Calculated properties

## CoNbSi₂ (P4/mmm, tetragonal)
PET-OMat-S (machine-learned potential) results
lowest q = 0 optical phonon frequency ν_opt (minus sign if imaginary): -109.6 cm⁻¹

## HfO₄Sn (P4̄m2, tetragonal), at 3 GPa
DFT-PBE results
lowest q = 0 optical phonon frequency ν_opt (minus sign if imaginary): 36.72 cm⁻¹
mean clamped-ion dielectric constant: 5.216
n∞ (orientational average): 2.284

## VHfCN (R3m)
PET-OMAD-S (machine-learned potential) results
lowest q = 0 optical phonon frequency ν_opt (minus sign if imaginary): 166.8 cm⁻¹

## O₆RuSnSr₂ (P4/mmm, tetragonal)
MACE-MPA-0 (machine-learned potential) results
lowest q = 0 optical phonon frequency ν_opt (minus sign if imaginary): 45.32 cm⁻¹

## cubic lead titanate (Pm3̄m, cubic)
DFT-PBE results
lowest q = 0 optical phonon frequency ν_opt (minus sign if imaginary): -189.4 cm⁻¹
mean clamped-ion dielectric constant: 8.499
experimental value: PbTiO3 (P4mm): electronic permittivity 6.25

## HfSSe₃Zr (P3m1, trigonal), +1.5% biaxial strain in the (0001) plane
optB88-vdW results
lowest q = 0 optical phonon frequency ν_opt (minus sign if imaginary): 20.29 cm⁻¹

## ClScTe₃Zn₂ (P6̄m2, hexagonal)
PET-MAD-S 1.6 (machine-learned potential) results
lowest q = 0 optical phonon frequency ν_opt (minus sign if imaginary): -100.1 cm⁻¹

## ZrS₂ (zirconium disulfide), two-dimensional crystal, +1% biaxial strain in its plane
DFT-PBEsol results
lowest q = 0 optical phonon frequency ν_opt (minus sign if imaginary): 156.7 cm⁻¹

## rhombohedral perovskite lanthanum aluminate, +3% uniaxial strain along [0001], other dimensions held
DFT-PBEsol results
lowest q = 0 optical phonon frequency ν_opt (minus sign if imaginary): -63.41 cm⁻¹
mean clamped-ion dielectric constant: 4.753
experimental value: unstrained LaAlO3 (perovskite, R-3c): electronic permittivity 4.51 (single crystal, FTIR reflectivity with factorized TO-LO fit)

## AsF₅ (arsenic pentafluoride) (I4/m, tetragonal)
PBE+D3(BJ) results
lowest q = 0 optical phonon frequency ν_opt (minus sign if imaginary): -144.3 cm⁻¹
mean clamped-ion dielectric constant: 2.087
n∞ (orientational average): 1.445
linear birefringence (e-ray index minus o-ray index): 0.093

## BiTeCl (bismuth tellurochloride), two-dimensional crystal
PBE+D3 results
lowest q = 0 optical phonon frequency ν_opt (minus sign if imaginary): 97.28 cm⁻¹

## wurtzite zinc telluride (P6₃mc, hexagonal)
PET-OMat-S (machine-learned potential) results
lowest q = 0 optical phonon frequency ν_opt (minus sign if imaginary): 37.84 cm⁻¹